DFT results

cubic ZnTe (zinc telluride) (F4̄3m), (110) facet, 17.5 Å film by PBE → surface energy per unit area 0.25 J/m^2; vs expt.: surface energy 0.56 J/m² ((110) face, fracture energy, fracture experiments)
L1₁-ordered CuPt, neutral platinum-on-copper antisite (PtCu), 32-atom cell, Pt-rich by PBE → energy of formation 0.04 eV
Li2AuGa (F-43m), (110) surface, 8.7 Å film by optB88-vdW (remark: doubtful: it includes the strain energy of another functional's geometry) → surface energy per unit area 0.89 J/m^2
tetragonal PbSnMg₄P₄ (I4̄2m) by PBE → ΔEf -0.25 eV/atom
sulvanite-type copper tantalum sulfide by r2SCAN+rVV10 (remark: doubtful: it includes the strain energy of another functional's geometry) → ΔEf -0.75 eV/atom
hexagonal CuCo(112̄0) slab (P6̄m2), 7.4 Å film by PBE (remark: doubtful) → spin polarisation of the electronic states near the Fermi level -71.16 %
MoSiC2 (P3m1), N substituting for C (site 4 of 6), 1 in 24 by PET-MAD-S 1.6 (machine-learned potential) → substitution energy E_sub -1.63 eV
SnSeS (Imma), (110) surface, 5.3 Å film by r²SCAN → surface energy per unit area 0.32 J/m^2
trigonal Al₃Cu₂ (P3̄m1), neutral native copper interstitial (Cuᵢ), 45-atom cell by r²SCAN → largest atomic shift in the host crystal 0.076 Å
TiVMnCo (P4mm) by PBEsol → net spin moment 0.17 μ_B/atom
alpha-quartz germania (P3₁21) by PBEsol → ρ_calc 4.251 g/cm3, mean NN distance 1.752 Å, cell length a 4.987 Å, lattice constant c 5.691 Å, average nearest-neighbor distance around Ge (CN = 4) 1.755 Å; vs expt.: density 4.228 g/cm³ (hexagonal, α-quartz type), a = 4.97, c = 5.65 Å (low-quartz structure, hexagonal)
tetragonal MgNaAs(001) slab (P4/nmm), 14.2 Å film by PBEsol → computed E_gap 1.05 eV
PbS (lead(II) sulfide), free-standing 2D crystal by HSE06 → computed E_gap 2.31 eV
TiB (Pnma), Sc substituting for Ti, 1 in 16 by r²SCAN → cell length a 6.136 Å, unit cell dimension b 3.059 Å, lattice constant c 4.581 Å, average distance from the dopant site to its 7 nearest neighbors 2.438 Å, relative change in volume per atom 1.431 %
monoclinic ordered Hf₀.₅Ti₀.₅O₂(100) slab (C2/m), 15.2 Å film by PBEsol → surface energy per unit area 1.05 J/m^2
rhombohedral ordered Hg₀.₅Mg₀.₅Te(112̄0) slab (R3m), 6.9 Å film by HSE06@PBE → computed E_gap 1.98 eV
MgHgZnS3 (P3m1), (11-20) surface, 4.0 Å film by HSE06@PBE → ionization potential (IP) 7.08 eV
monoclinic Nb₂Ta₂AsP₃ (Cm), hafnium substituting for niobium (HfNb) (site 1 of 2), 16.7% Hf by LDA → computed energy of the lowest unoccupied state relative to the highest occupied state 0.000 eV
CoPtGeSi (Pmn21), (100) surface, 3.5 Å film by PBE → DOS within ~0.2 eV of EF 0.624 states/eV per atom
ω-titanium by MACE-MPA-0 (machine-learned potential) → average volume per atom 17.0 Å3/atom; vs expt.: Ti (P63/mmc): volume 17.64 Å³/atom (diffraction)
rhombohedral AlGa₂InO₆ (R3) by PBE → cell length a 5.143 Å, lattice constant c 13.65 Å
tetragonal AlIn₄P₄Sb(100) slab (I4̄), 14.0 Å film by PBEsol → electron affinity 3.71 eV
monoclinic NbTaCN (Cm) by MACE-MPA-0 (machine-learned potential) (remark: without LO-TO splitting) → top zone-centre optical mode 480 cm⁻¹
orthorhombic SnHfO₄ (Cmmm), neutral oxygen-site vacancy (VO) (next to 1 Hf and 2 Sn), under +3% of biaxial strain in the (001) plane ({001} on the underlying tetragonal axes), 24-atom cell, from the pure elements by PBEsol → energy of formation 4.21 eV